DFT results

| compound | space group | case | functional | remark | result | experiment |
|---|---|---|---|---|---|---|
| Zr4C2PSe | #187 | - | MACE-MPA-0 (machine-learned potential) | - | formation energy -1.17 eV per atom | - |
| L21 Cu2MnSn | - | spins up-up-down-down | HSE06 | - | largest spin moment on one atom 4.168 μB | Cu2MnSn (Heusler, Fm-3m): ordered moment = 4.1 μB (for Mn) |
| PbSO3 | #11 | +3.6% shear strain between [010] and [100] | LAK | - | electron effective mass 0.71 electron masses | - |
| NaAgGa2S4 | #121 | - | r²SCAN | - | formation energy -0.84 eV per atom | - |
| thortveitite-type Mn2V2O7 | - | -1.6% biaxial strain in the (001) plane | PBEsol | doubtful: it relaxed to a cell whose proportions differ from the given one's by over 8% | volume 11.8 Å³ per atom | unstrained Mn2V2O7 (C2/m): volume = 12.85 Å³/atom (diffraction) |
| PdAu3Ga6 | P3m1 | - | r²SCAN-L | - | computed band gap 0.00 eV | - |
| Ca4As2ClI | #160 | R3m order with 10% unlike pairs | LDA | doubtful: it includes the strain energy of another functional's geometry | formation energy -1.53 eV per atom | - |
| wurtzite AlSb | P63mc | - | PET-OMAD-S (machine-learned potential) | - | volume 29.1 Å³ per atom | AlSb (F-43m): volume = 28.86 Å³/atom (diffraction) |
| W2Ru | #139 | - | SCAN+rVV10 | - | computed band gap 0.00 eV | - |
| RhSn2 | Fm-3m | - | PBEsol+DMFT | - | largest lasting moment of a d shell in the paramagnet 0.014 μB; largest instantaneous moment of a d shell 1.108 μB; mass enhancement of the quasiparticles 1.029 | - |
| CuSiO3 | #51 | -2.4% biaxial strain in the (001) plane | r²SCAN+D3(BJ) | not the ground state | lattice constant a 8.404 Å; lattice constant b 2.764 Å; lattice constant c 4.740 Å; density 4.211 g/cm³; mean distance to the nearest neighbour 1.680 Å; shortest distance from Si to its first shell of neighbours 1.615 Å | CuSiO3 (orthorhombic, CuGeO3 type, Pmma): a = 8.774, b = 2.833, c = 4.636 Å (powder, standard setting, X-ray diffraction, on the paper's own axes) |
| CdZnTiSe4 | I-4 | - | PET-OMat-S (machine-learned potential) | - | shear modulus (Hill average) 12.37 GPa; Young's modulus (Hill average) 31.78 GPa; elastic constant C11 36.50 GPa; elastic constant C12 17.59 GPa; elastic constant C13 19.37 GPa; elastic constant C33 36.04 GPa | - |
| NiMo5 | #65 | - | GAM | - | density of states within about 0.2 eV of the Fermi level 1.291 states/eV per atom | - |
| Ru7Co | Fm-3m | - | WC | - | computed band gap 0.00 eV | - |
| monoclinic FeNbO4 | #13 | -2% biaxial strain in the (001) plane | PBEsol | - | largest spin moment on one atom 3.957 μB; energy relative to the unstrained cell 8.958 meV/atom; mean in-plane stress, positive in tension -6.515 GPa | - |
| HfCu4Zn | #216 | - | MS-PBEl | doubtful: it includes the strain energy of another functional's geometry | formation energy -0.19 eV per atom | - |